DD-r2SCANH predicts that LiCrO2 [Cmcm] has a largest spin moment on one atom of 2.562 μB. In the lab, LiCrO2 (R-3m) shows an ordered moment of 2.68 μB (for Cr, give or take 0.13). PBEsol+U gives M'-type TaGdO4 (sheared by +3% between the [010] and [100] axes) a largest spin moment on one atom of 6.847 μB. rMS-RPBEl gives Ga2Fe2S5 [P-3m1, no. 164] (remark: not the ground state) a largest spin moment on one atom of 3.519 μB. DFT-PBEsol predicts that PtMn3 [P63/mmc, no. 194] (constrained to the Mn3Pb lattice) has a largest spin moment on one atom of 3.511 μB. In experiments on unstrained PtMn3 (cubic, Pm-3m), the ordered moment is 3 μB (for Mn, 77 K). DFT-HSE06 predicts that SnMnAg2S4 [I-42m, no. 121] has a largest spin moment on one atom of 4.495 μB. optPBE-vdW predicts that NiSnO3 [R-3] has a largest spin moment on one atom of 1.572 μB. DFT-r2SCAN predicts that spinel Ni2GeO4 (at 4 gigapascals) has a largest spin moment on one atom of 1.673 μB. When Ni2GeO4 (cubic, Fd-3m) at ambient pressure is measured, the ordered moment is 2.2 μB (for Ni, 4.2 K). DFT-PBEsol gives CoNbTi4 [P4/mmm, no. 123] (sheared by +6.75% between the [001] and [100] axes) (remark: doubtful: two programs disagree under PBEsol) a largest spin moment on one atom of 0.306 μB. DD-r2SCANH gives SnNi4SiO8 [F-43m, no. 216] (at 8 gigapascals) a largest spin moment on one atom of 1.705 μB. AM05+SOC gives VMgO2 [C2/m, no. 12] (+1% uniaxial strain parallel to [100]) a largest spin moment on one atom of 2.252 μB and a largest orbital moment on one atom, in size of 0.032 μB. rSCAN predicts that VMg4O5 [I4/m, no. 87] (remark: not the ground state) has a largest spin moment on one atom of 2.608 μB. PBEsol+SOC gives ZrMnCu2S4 [Fmm2, no. 42] a largest spin moment on one atom of 3.958 μB and a largest orbital moment on one atom, in size of 0.004 μB.